Computed values

SnSSe in I41md, In incorporated on the Sn sublattice, 1 in 8 by DFT-r2SCAN => lattice constant c 10.74 Å, mean distance from the doped site to its 6 nearest neighbours 2.703 Å, change in volume per atom -0.207 %
rock-salt CrN in Fm-3m, (1 1 0) surface plane, 7.2 Å film by DFT-PBEsol (remark: not the ground state; doubtful) => net magnetic moment 0.34 μB per atom
Ag, (001) film, about 8 Å thick, with Pt for the outermost Ag by DFT-PBE => calculated band gap 0.00 eV
WS2 in P63/mmc, sheet, 1 layer by DFT (LDA) => ionization potential 5.94 eV [experiment: WS2 (R3m): ionisation energy 5.74 eV (film, 1 layer)]